## InAlN2 (R3m), +1.6% biaxial strain in the (10-10) plane, other dimensions held
GLLB-SC results
theoretical min. direct gap: 1.644 eV
experiment: Al0.5In0.5N (alloy, wurtzite, P63mc): optical gap = 2.56 eV (film, sputtered on sapphire, degenerate n-type 10^20-10^21 cm-3, Burstein-Moss shifted)

## Mg2 Nb2 Zr1 (I4/mmm), on the lattice of Mg2Hf2Zr
DFT-r2SCAN results
average nearest-neighbor distance ⟨dNN⟩: 3.113 Å
⟨d⟩ from the Nb site to its 12 NNs: 3.140 Å

## Cu1 Fe1 Pd2 (P4/mmm)
optPBE-vdW results
magnetization M: 0.88 μB per atom

## Hg1 Mg1 Te2 (P3m1)
DFT-HSE06 results
theoretical min. direct gap: 0.922 eV

## Li1 Pd1 Si1 Y1 (F-43m)
DFT (LDA) results
remark: without LO-TO splitting
top zone-centre optical mode: 364 cm^-1

## LaLuCu2O2Se2 (P4mm), +2% biaxial strain in the (100) plane, other dimensions held
DFT-HSE06 results
theoretical min. direct gap: 1.900 eV

## Ir1 Li1 Se2 (P-3m1)
DFT-PBEsol results
compression modulus: 67 GPa

## Cl1 Sb1 Sr4 Te2 (I4/mmm), -1.2% biaxial strain in the (100) plane
DFT-PBEsol results
remark: without LO-TO splitting
top zone-centre optical mode: 151 cm^-1

## Hf2 Zn1 (I4/mmm)
DFT (LDA) results
theoretical bandgap energy: 0.00 eV

## Ag1 Be1 Cu1 S4 Si1 (I-4)
BEEF-vdW results
hole eff. mass (directional harmonic avg.): 0.633 m0
G_Hill: 30.16 GPa
Hill Young's modulus EH: 79.41 GPa
highest Γ-point phonon frequency of the simulation cell: 554.5 cm^-1
mixing energy relative to BeCu2SiS4 and BeAg2SiS4 in the I-42m structure: 23.21 meV/atom
Poisson's ratio (Voigt–Reuss–Hill average): 0.316

## Cd1 I6 Sn2 (C2/m), +1% uniaxial strain along [100], other dimensions held
TASK results
theoretical min. direct gap: 2.806 eV

## Li2ClBr (P-4m2), at 1 GPa
SevenNet-0 (machine-learned potential) results
volume: 22.4 Å^3/atom

## calcium metaniobate (CaNb2O6) (C2/m), -1% biaxial strain in the (001) plane
DFT-HSE06 results
volume: 13.6 Å^3/atom
experiment: unstrained CaNb2O6 (Pbcn): volume = 12.41 Å³/atom (diffraction)

## CuNiSn (P42/mmc)
DFT-PBEsol results
electronic DOS in a window of about ±0.2 eV centered on the Fermi energy: 0.432 states/eV per atom
G_Hill: 47.80 GPa
Hill Young's modulus EH: 127.2 GPa
elastic tensor component C11: 214.5 GPa
elastic tensor component C12: 38.86 GPa
elastic tensor component C13: 103.8 GPa

## Co3 Ge1 Mn3 Si2 Zr3 (Imm2)
DFT (LDA) results
remark: doubtful: it includes the strain energy of another functional's geometry
formation energy from the elements: -0.39 eV/atom

## H6 Na3 V1 (R-3)
DFT-HSE06 results
remark: doubtful: the run may have ended in a false, metastable or unconverged electronic or spin state
lowest zone-centre optic mode frequency (negative when imaginary): -1388 cm^-1